Calculations on CdLi2Te2 (P2_1/m) (P = 0.5 GPa) with r²SCAN yield an a-axis length of 4.520 Å, a cell length b of 4.491 Å, a lattice constant c of 13.20 Å, a density ρ of 4.732 g/cm^3, an average nearest-neighbor distance of 2.818 Å and a d_min(Te–first shell) of 2.759 Å.
Calculations on MgHgCdS3 (P3m1) (on the lattice of MgHgZnS3) with DFT-LDA yield a computed bandgap of 0.85 eV.
Calculations on CO2 (carbon dioxide) (Cmce) (P = 1 GPa) with PBE0 yield a computed bandgap of 9.31 eV.
With HSE, we obtain for Mg4Cd4S7Se (P3m1) (on the lattice of Mg4Zn4S7Se) an average nearest-neighbor distance of 2.391 Å and an average Cd-site bond length (4 nearest neighbors) of 2.448 Å.
With GGA-PBEsol, we obtain for ScAgNiGa (P-3m1) a cell volume per atom of 16.1 A^3/atom.
Calculations on SnSe (tin monoselenide) (P2_1/m) with HISS+SOC yield an electron band mass of 0.22 mₑ.
With MACE-MPA-0 (machine-learned potential), we obtain for Hf2TaPdSi4 (Pmm2) a cell volume per atom of 16.2 A^3/atom.
With v2-sregTM, we obtain for PtLi2Sr (Cmcm) an electronic density of states near the Fermi level (within about 0.2 eV) of 0.312 states/eV per atom.
With r²SCAN, we obtain for AlCd3Pd4 (I4/mmm) a density ρ of 10.07 g/cm^3, an average nearest-neighbor distance of 2.742 Å, an a-axis length of 4.292 Å, a lattice constant c of 14.14 Å and an average Cd-site bond length (14 nearest neighbors) of 2.976 Å.
With MACE-MPA-0 (machine-learned potential), we obtain for PbSr2S3 (Immm) a Debye temperature from elastic wave velocities of 268.2 K.
Calculations on W6Mo2Nb2Ta (Cm) (-2% (100) biaxial strain) with HSE yield a computed bandgap of 0.00 eV.
Calculations on Co2Ni (Fd-3m) (lattice parameters set to RhCo2 values) with PBEsol+DMFT yield a largest screened d-shell local moment in the paramagnetic phase of 1.044 μ_B, a maximum instantaneous local moment of a d shell of 1.665 μ_B and a m*/m_band of 2.943.
With SG4, we obtain for C16H4Cl4N4 (P-1) (P = 2 GPa) a directionally averaged hole effective mass (harmonic mean) of 1.474 mₑ.
With r²SCAN, we obtain for AgCaAs (P-6m2) a cell volume per atom of 23.0 A^3/atom. In the lab, AgCaAs (P-62m) shows a volume of 21.32 Å³/atom (diffraction).
Calculations on Ti2MgO4 (Cmcm) with r²SCAN yield a distance from magnesium to the furthest atom in its first coordination sphere of 2.197 Å.
Calculations on ordered AgGaS0.5Te1.5 (Pm) (ordered P1 structure with 50% unlike-atom pairs) with r²SCAN yield an electronic density of states near the Fermi level (within about 0.4 eV) of 0.222 states/eV per atom and an energy relative to the C2 ordering of 116.2 meV atom⁻¹.
With MGGAC, we obtain for InKP2S7 (C2) (P = 2 GPa) a computed bandgap of 3.03 eV.
Calculations on ordered Si0.5Sn0.5 (P6_3mc) with r²SCAN yield a computed E_g (direct) of 0.448 eV.
Calculations on TaNbRu4Co2 (Pmm2) with SevenNet-0 (machine-learned potential) (remark: without LO-TO splitting) yield a maximum zone-center phonon frequency (no LO-TO splitting) of 198 cm⁻¹.
Calculations on C7Cl5N (Pc) with HSEsol yield a computed E_g (direct) of 3.986 eV.
Calculations on cubic K2SnCl6 (Fm-3m) with r²SCAN yield a cell volume per atom of 27.8 A^3/atom. In the lab, it shows a volume of 27.64 Å³/atom (diffraction).
Calculations on Y2MgTe4 (R-3m) (lattice parameters set to MgBi2Te4 values) with HSE06+D3(BJ) yield a computed bandgap of 1.76 eV.
Calculations on ordered GaTe0.25S0.75 (Pm) (+1.12% [100]/[010] shear strain) with r²SCAN+D3(BJ) (remark: doubtful) yield an electron band mass of 0.26 mₑ.
Calculations on RhIrFe4Si2 (P-4m2) with TM yield a computed bandgap of 0.00 eV.